| formula | symmetry | case | experiment | functional | average volume per atom [Å³/atom] |
|---|---|---|---|---|---|
| monoclinic ordered Nb₀.₅Ta₀.₅S₁.₇₅Te₀.₂₅ | Pm, no. 6 | - | - | r²SCAN+D3(BJ) | 20.6 |
| orthorhombic Hg₅SnSe₄Te₂ | Pmm2, no. 25 | - | - | PET-OMAD-S (machine-learned potential) | 25.2 |
| PdNiInSn | P4mm | - | - | r2SCAN | 17.7 |
| hexagonal TiNb₂ | P6₃/mmc, no. 194 | - | - | PBEsol | 18.0 |
| cubic ScPtCuAl | F-43m, no. 216 | - | - | r2SCAN | 15.4 |
| cubic LaCuO₃ | - | at a pressure of 8 GPa | LaCuO3 (P4/mmm) at ambient pressure: volume 11.59 Å³/atom (diffraction) | HSE06 | 10.8 |
| monoclinic BaSr₂Cd₃O₆ | C2, no. 5 | - | - | MACE-MPA-0 (machine-learned potential) | 19.1 |
| Np | Im-3m | - | Np (Pnma): volume 19.22 Å³/atom (diffraction) | PBEsol | 16.9 |
| cubic Si | Ia-3, no. 206 | - | volume 18.26 Å³/atom (diffraction) | PBEsol | 18.1 |
| NiGeO3 | R32 | - | - | r2SCAN | 9.5 |
| tetragonal MgTi₂Ga | I-4m2, no. 119 | - | - | r2SCAN | 17.1 |
| VPd3 | Pm-3m | +0.5% biaxial strain in the (001) plane | unstrained VPd3 (I4/mmm): volume 14.34 Å³/atom (diffraction) | PBEsol | 14.2 |
| hexagonal PdPt₂CoGe₂ | P-6m2, no. 187 | - | - | MACE-MPA-0 (machine-learned potential) | 14.5 |
| orthorhombic Hf₆Co₄Cu₅Au | Amm2, no. 38 | at a pressure of 4 GPa | - | r2SCAN | 15.1 |
| Ca3GeO5 | P-43m | - | - | vdW-DF2 | 15.3 |
| tetragonal SrCdCr₂O₈ | I-4m2, no. 119 | - | - | PBEsol | 14.0 |
| C5H8BrIN2OS | P-1 | - | volume 13.41 Å³/atom (294 K, diffraction) | HSE06+D3(BJ) | 12.9 |
| orthorhombic Au₉CuAg₂ | Cmmm, no. 65 | at a pressure of 16 GPa | - | PET-OMat-S (machine-learned potential) | 15.8 |
| orthorhombic NiPt | Pmma, no. 51 | at a pressure of 6 GPa | - | MEAM (force field) | 12.7 |
| NaLi2Rh3S6 | R-3 | +0.8% uniaxial strain along [0001] | - | r2SCAN | 16.6 |
| rhombohedral Ag₃Ru₄ | R-3m, no. 166 | ε_biax = -1% in the (0001) plane | - | r2SCAN | 15.0 |
| orthorhombic Cs₂CdSnTeSe₃ | Cmc2₁, no. 36 | - | - | HSE06 | 36.3 |
| orthorhombic ordered Hf₀.₅Zr₁.₅MoSi₂ | Imma, no. 74 | - | - | PBEsol | 16.6 |
| monoclinic Zn₃SnSi₂O₈ | C2/m, no. 12 | - | - | SevenNet-l3i5 (machine-learned potential) | 13.4 |